Simulation summary

When HoRh (Pm-3m) is measured, the volume is 19.44 Å³/atom (diffraction).
Task: estimate the B3LYP result for CsCl-type HoRh.
Answer: volume 20.1 Å³/atom

As measured, NaI (Fm-3m) has a refractive index of 1.7745 (at 589 nm, 298 K).
Task: estimate the PBE+D3 result for B1 sodium iodide (remark: of the electrons alone, at long wavelengths).
Answer: refractive index 1.86 and birefringence 0.000